Formula, Symmetry, System, Theory, Remark, Top optical phonon [cm⁻¹], expt.
Ga2PSb, P-4m2, -, r²SCAN, without LO-TO splitting, 329, -
In₃GaSe₄, "I-42m, tetragonal", -, r²SCAN, without LO-TO splitting, 254, -
InTe-II, -, at p = 1 GPa, r²SCAN, without LO-TO splitting, 88, -
BN, "P-6m2, hexagonal", -, vdW-DF2, without LO-TO splitting, 1302, "BN (hexagonal, AA' stacking, P63/mmc): highest zone-centre phonon 1367 cm⁻¹ (infrared spectroscopy)"
MgZr₂N₃Cl, "P4/mmm, tetragonal", -, GGA-PBEsol, without LO-TO splitting, 637, -
Mg3ZnO4, Cmmm, -, PBE+D3, without LO-TO splitting, 565, -
ZnMnSSe, "R3m, rhombohedral", -, PET-OMat-S (machine-learned potential), not the ground state; without LO-TO splitting, 215, -
YHg, "Pm-3m, cubic", -, r²SCAN, without LO-TO splitting, 98, -
CuSnO₃, "C2/m, monoclinic", -, MACE-MPA-0 (machine-learned potential), without LO-TO splitting, 628, -
Cs2GeCl6, Fm-3m, -0.75% biaxial strain in the (001) plane, GGA-PBEsol, without LO-TO splitting, 295, -
HgTlTe, "Pnma, orthorhombic", -, optB88-vdW, without LO-TO splitting, 91, -
AlB3N2As2, P3m1, -, GFN1-xTB (tight binding), without LO-TO splitting, 983, -